First-principles data

## ordered W0.5Mo0.5N [Pmm2], biaxial ε∥ = +0.5%, (010) plane
GGA-PBE results
mean density of states in a window of roughly ±0.2 eV centred on EF: 0.505 states/eV per atom
Fermi-surface average of vF: 5.656 10⁵ m/s
strain energy Es: 1.001 meV atom⁻¹
average of the two in-plane principal stresses (tension taken as positive): 3.056 GPa

## L12 Pt3Zn
r²SCAN results
E_f: -0.36 eV atom⁻¹

## HgZnSTe [P-4m2]
MACE-MPA-0 (machine-learned potential) results
B0: 44 GPa

## Pb2SnTiO6 [P4mm]
MACE-MPA-0 (machine-learned potential) results
c11: 223.4 GPa
c12: 62.82 GPa
c13: 67.90 GPa
c33: 70.34 GPa
c44: -41.77 GPa

## Pd4Se [P-421c]
GGA-PBEsol results
average volume per atom: 15.4 Å³ per atom

## Pt2CuIn [P4/mmm], -2% uniaxial deformation along [100]
PET-OMat-S (machine-learned potential) results
average volume per atom: 15.8 Å³ per atom

## Hf5NbC6 [C2/m], -1% biaxial strain in the (001) plane
r²SCAN results
cell length a: 16.75 angstrom
length of lattice vector b: 3.223 angstrom
c: 5.658 angstrom
crystallographic density Dx: 12.17 g/cm^3
average nearest-neighbor distance ⟨dNN⟩: 2.277 angstrom
shortest C–X distance (X in the first shell): 2.258 angstrom

## ZrGeO4 (zirconium orthogermanate) [I-4m2]
LDA results
remark: doubtful
harmonic average of the effective mass of holes over crystal directions: 5.529 m0

## Na9Sn4 [Cmcm], +3% biaxial strain in the (001) plane
r²SCAN results
maximum first-shell bond length around sodium: 4.119 angstrom
strain perpendicular to the (001) plane: -0.241 %

## SrTiO3 [Pm-3m], at 20 GPa
GGA-PBEsol results
average volume per atom: 10.8 Å³ per atom
measured: SrTiO3 (Pm-3m) at ambient pressure: volume = 11.91 Å³/atom (diffraction)

## CoNiSi2 [Pmn21]
BLYP results
mean density of states in a window of roughly ±0.2 eV centred on EF: 0.357 states/eV per atom

## AgAuCuSn [P3m1], -3% biaxial (0001) strain at constant perpendicular cell length
r²SCAN results
average nearest-neighbor distance ⟨dNN⟩: 2.561 angstrom
shortest Ag–X distance (X in the first shell): 2.590 angstrom
maximum first-shell bond length around silver: 2.785 angstrom

## LiMoSO [R3m]
MACE-MPA-0 (machine-learned potential) results
remark: without LO-TO splitting
highest phonon wavenumber at q = 0 (without LO–TO splitting): 376 cm⁻¹

## Ti3MoSi4 [Pm]
MACE-MPA-0 (machine-learned potential) results
E_f: -0.66 eV atom⁻¹

## InGaAl2O6 [R3], +3% uniaxial deformation along [1-100]
MACE-MPA-0 (machine-learned potential) results
average volume per atom: 10.2 Å³ per atom

## V2PtNiSi2 [R3m]
PET-OMat-S (machine-learned potential) results
isotropic shear modulus μ (Hill approximation): 56.58 GPa
modulus of elasticity (Hill average): 151.6 GPa
c11: 237.9 GPa
c12: 121.1 GPa
c13: 110.2 GPa
c33: 263.1 GPa